| Crystal | Space group | System | expt. | Functional | Remark | Result |
|---|---|---|---|---|---|---|
| Heusler FeCo2Ge | - | uniaxial [111] strain of +1.6% | - | DFT (LDA) | - | N(E) within ~0.2 eV of E_F 1.378 states/eV per atom; mean carrier speed at the Fermi energy 1.884 10⁵ m/s; spin polarisation in the vicinity of the Fermi level -69.93 %; highest spin moment of any atom 2.674 Bohr magnetons |
| tetragonal intermetallic YTi5Al4 | P4/mmm, no. 123 | keeping the YSc5Al4 lattice | - | PBEsol+SOC | - | total magnetic moment per atom 0.31 μB/atom |
| cubic potassium sodium antimonide KNa2Sb | Fm-3m, no. 225 | -0.8% isotropic strain within the (001) plane | - | PET-MAD-S 1.6 (machine-learned potential) | - | average volume per atom 28.1 Å³ per atom |
| orthorhombic Ga3B2P5 | Imm2, no. 44 | - | - | DFT (LDA) | doubtful: it includes the strain energy of another functional's geometry | formation energy per atom -0.29 eV per atom |
| rhombohedral lithium calcium lead bromide Li2CaPbBr6 | R3, no. 146 | - | - | DFT-PBEsol | without LO-TO splitting | highest optical phonon frequency at Γ 250 cm-1 |
| rhombohedral Ba2CuO2F | R-3m, no. 166 | - | - | PET-OMAD-S (machine-learned potential) | - | average volume per atom 21.2 Å³ per atom |
| ScTiZr6Cu4 | I4mm | +2.4% biaxial strain in the (001) plane | - | HSEsol | - | calculated energy band gap 0.00 eV |
| orthorhombic BiAsOS2 | Ima2, no. 46 | - | - | DFT-PBEsol | - | lowest ω_opt(Γ) (< 0 if imaginary) -195.0 cm-1 |
| MoWRh4Cu2 | Cmmm | - | - | DFT-r2SCAN | - | average volume per atom 13.6 Å³ per atom |
| Mg2Si | Fm-3m | -1% uniaxial strain along [111] | unstrained Mg2Si (cubic, Fm-3m): band gap 0.77 eV | WC | doubtful: the gap is so narrow that the bands may be crossed or inverted | calculated energy band gap 0.06 eV |
| L10 VPt | - | +2% axial strain along [001] at fixed cross-section | - | optB88-vdW | - | N(E) within ~0.2 eV of E_F 0.757 states/eV per atom; mean carrier speed at the Fermi energy 4.409 10⁵ m/s; E_strained − E_unstrained 7.243 meV atom⁻¹; applied uniaxial stress (σ > 0 for tension) 7.754 GPa |
| monoclinic Li3BrICl | Cc, no. 9 | - | - | PET-OMat-S+D3(BJ) (machine-learned potential) | - | VRH shear modulus G 6.85 GPa; Hill-averaged Young's modulus 18.67 GPa; maximum zone-centre vibrational frequency of the computational cell 391.4 cm-1; ΔH_mix relative to Li3BrI2 (Imm2) and Li3BrCl2 (Imm2) 5.838 meV atom⁻¹; Poisson's ratio from the Hill-averaged bulk and shear moduli 0.362; aggregate compressional wave velocity V_P 3.264 km s⁻¹ |
| IrZn2Ge | P63/mmc | - | - | DFT-r2SCAN | - | average volume per atom 15.4 Å³ per atom |
| trigonal calcium aluminum carbide CaAl2C2 | P-3m1, no. 164 | - | - | TASK | - | calculated energy band gap 1.53 eV |
| rhombohedral InGa5BAs7 | R3m, no. 160 | uniaxial [0001] strain of -3% | - | DFT-PBEsol | without LO-TO splitting | highest optical phonon frequency at Γ 641 cm-1 |
| Mg3CdAs8 | C222 | - | - | DFT-r2SCAN | - | aggregate compressional wave velocity V_P 4.001 km s⁻¹; transverse elastic wave velocity in the polycrystal 2.156 km s⁻¹; elastic Debye temperature θ_D 246.8 K |
| monoclinic ordered Mg0.5Cd0.5Te0.5S0.5 | Pm, no. 6 | - | - | MGGAC | - | calculated energy band gap 2.09 eV |
| hexagonal TiB2 | - | uniaxial [11-20] strain of -2.25% | unstrained TiB2 (P6/mmm): volume 8.55 Å³/atom (diffraction) | DFT-PBEsol | - | average volume per atom 8.2 Å³ per atom |
| orthorhombic intermetallic WIr2 | Cmcm, no. 63 | keeping the WNi2 lattice | - | DFT-PBEsol | - | N(E) within ~0.2 eV of E_F 0.550 states/eV per atom; unscreened plasma energy averaged over polarisation directions 5.732 eV; direction-averaged ρλ 8.647 10⁻¹⁶ Ω m² |
| cubic intermetallic IrNi | Pm-3m, no. 221 | - | - | DFT-HSE06 | doubtful: a missing or small moment may come from starting with too little spin, or none | average volume per atom 12.2 Å³ per atom |
| orthorhombic magnesium vanadium oxide MgVO3 | Cmcm, no. 63 | uniaxial [001] strain of -1% | unstrained MgVO3 (Cmmm): volume 13.88 Å³/atom (diffraction) | HISS | - | average volume per atom 13.6 Å³ per atom |
| rhombohedral ordered PbSe0.2Te0.8 | R-3m, no. 166 | - | - | DFT-r2SCAN | - | average volume per atom 33.7 Å³ per atom |
| K4ZnSb2 | R-3m | - | - | DFT-r2SCAN | - | average volume per atom 42.8 Å³ per atom |
| tetragonal cesium thallium vanadium selenide Cs2TlVSe4 | I-42m, no. 121 | uniaxial [110] strain of -0.75% | - | DFT-r2SCAN | - | calculated energy band gap 1.85 eV |